The (111) facet of cesium hexachlorostannate (Cs₂SnCl₆) in Fm3̄m (t_film = 5.8 Å) was studied in PBEsol, where its electron affinity χ equals 4.20 eV.

A P-for-Se substitution (next to 3 Hf) in HfZrS₂Se₂ in P3m1 (on 1 of 8 sublattice sites) was studied in PBE+D3(BJ) (remark: doubtful), where its total magnetization of the cell equals 0.305 μB and its largest local magnetic moment (spin contribution) equals 0.053 μB.

In the lab, Ge (Fd-3m) shows a work function of 4.77 eV ((001) face). The (001) facet of simple cubic germanium (t_film = 8.1 Å) was studied in PBE, where its vacuum work function equals 4.39 eV.

In experiments on bulk Rb2PdC2 (P-3m1), the smallest direct gap is 2.77 eV (powder, diffuse reflectance). The (112̄0) facet of Rb₂PdC₂ in P3̄m1 (t_film = 10.7 Å) was studied in PBEsol, where its theoretical min. direct gap equals 1.305 eV.

Within PBE, neutral interstitial F in Si₆Ge₅Sn in P3m1 (36-atom supercell) is found to have a theoretical HOMO-LUMO gap of 0.000 eV.

Within LDA, ScZr2C3 in I4/mmm is found to have a ΔHf of -0.74 eV per atom.

Within PBE, a Ge-for-Si substitution in chromium(II) orthosilicate (Cr₂SiO₄) in Fdd2 (on 1 of 4 sublattice sites) is found to have a length of lattice vector a of 5.798 Å, a b of 11.07 Å, a cell length c of 10.04 Å, an average bond length at the dopant site (4 nearest neighbors) of 1.773 Å and a ΔV/V (per-atom volumes) of 1.911 %.

The (100) surface of ZrTiGeSi3 in C2 (6.5 Å film) was studied in PBE (remark: doubtful: it includes the strain energy of another functional's geometry), where its surface energy γ equals 1.61 J/m².

Within PBE+U, the (010) facet of hafnium titanate (HfTiO₄) in P2₁/m (t_film = 7.3 Å) (remark: doubtful: the cells may differ in a second way, such as a distortion that only some of them made, so their differences needn't come from the stated change) is found to have an ionization potential of 7.34 eV.

Within HSE06@PBE, the (010) surface of Ga2Al2P3As in Cm (7.8 Å film) is found to have a theoretical min. direct gap of 2.566 eV.

The (010) surface of TiMoGe2 in P-6m2 (6.1 Å film) was studied in PBE, where its average DOS within approximately ±0.2 eV of the Fermi level equals 0.969 states/eV per atom.

Within PBEsol, a neutral Pb vacancy in Au2Pb in I41/amd (under -0.8% of biaxial strain in the (001) plane, 24-atom cell) is found to have a theoretical HOMO-LUMO gap of 0.000 eV.

Measurements on Ta (bcc, Im-3m) find a mean surface energy of 2.8 J/m². The (111) facet of tantalum (Ta) in Im3̄m (t_film = 8.5 Å) was studied in PBEsol, where its surface energy γ equals 2.98 J/m².

A neutral missing Mn atom in KMnBi in P4/nmm (24-atom host supercell, chemical potentials taken from the elemental phases) was studied in r2SCAN, where its formation enthalpy equals 1.44 eV.

An isolated sheet of SnScSbTe₄ was studied in HSE06 (remark: doubtful: the step to a band edge, which was taken from another method's bands, may not hold here), where its electron affinity χ equals 3.61 eV.

CuGaSeS in P4/mmm was studied in PBEsol, where its average DOS within approximately ±0.4 eV of the Fermi level equals 0.368 states/eV per atom and its alloy formation enthalpy from the P4/mmm parent compounds CuGaSe₂ and CuGaS₂ equals 1.323 meV atom⁻¹.

The (112̄0) facet of MgZnO₂ in P3m1 (t_film = 9.9 Å) was studied in LDA (remark: doubtful: it includes the strain energy of another functional's geometry), where its surface energy γ equals 1.34 J/m².

Within PBEsol, W₂MoS₉ in Cmmm is found to have a density ρ of 3.818 g/cc, a mean NN distance of 2.319 Å, a length of lattice vector a of 9.037 Å, a b of 15.65 Å, a cell length c of 4.626 Å and an average nearest-neighbor distance around S (CN = 2) of 2.323 Å.

An isolated sheet of GeBi₂Te₄ in R3̄m (2-layer slab) was studied in r2SCAN+rVV10, where its electron affinity χ equals 4.19 eV.

A P-for-As substitution (next to 2 As, 2 Cr and 4 V) in VCrAs₂ in Pmc2₁ (x_P = 25%) was studied in PBEsol (remark: doubtful: the average over energy may be far from the value at the Fermi level itself, and can even change the other way), where its average DOS within approximately ±0.4 eV of the Fermi level equals 0.773 states/eV per atom.

Within PBEsol, a neutral Si interstitial in MoPt2Si3 in Pmc21 (24-atom cell) is found to have an average DOS within approximately ±0.4 eV of the Fermi level of 0.349 states/eV per atom.

Within PET-MAD-S 1.6 (machine-learned potential), the (010) surface of InGa2P2As in Imm2 (8.0 Å film) is found to have a surface energy γ of 0.72 J/m².

A neutral Sb-on-Au antisite (next to 9 Au and 3 Sb) in Au5Sb in R32 (24-atom cell, Sb-rich) was studied in PET-OMAD-S (machine-learned potential), where its formation enthalpy equals 0.64 eV.

A neutral missing Si atom in WGeSi in I4mm (27-atom supercell) was studied in MS2, where its average DOS within approximately ±0.4 eV of the Fermi level equals 0.348 states/eV per atom.

Within PBEsol, TiTa₃Mo₄ in Cmm2 is found to have a ΔHf of -0.07 eV per atom.

Within HSE06@PBE, W₂Mo₃S₃Se₇ in Cm is found to have a theoretical widest band gap in the vicinity of the Fermi level of 1.362 eV and a theoretical HOMO-LUMO gap of 1.362 eV.

Within EAM (force field), the (110) facet of CoCu₃ in Pmmm (t_film = 6.1 Å) is found to have a surface energy γ of 1.60 J/m².

Within MACE-MPA-0+D3(BJ) (machine-learned potential), Mg₂LaTaO₆ in R3̄ is found to have a lowest optical phonon frequency at Γ (imaginary shown as negative) of 68.32 cm^-1.

Within PBEsol, a (110)-oriented film of AlRu (thickness ≈ 8 Å) is found to have a vacuum work function of 4.76 eV.

Within SCAN, an Ag-for-Cu substitution in khatyrkite (Al₂Cu) (on 1 of 8 sublattice sites) is found to have an average DOS within approximately ±0.4 eV of the Fermi level of 0.333 states/eV per atom.

The (112̄0) facet of copper indium oxide (CuInO₂) in P3m1 (t_film = 5.2 Å) was studied in MACE-MPA-0 (machine-learned potential), where its surface energy γ equals 0.60 J/m².

A neutral missing Sn atom in KRbSn₂O₃ in R3̄m (28-atom supercell) was studied in PBE (remark: doubtful: the moment doesn't fit the electron count, so bands are partly filled on this k-mesh), where its total magnetization of the cell equals 1.033 μB and its largest local magnetic moment (spin contribution) equals 0.061 μB.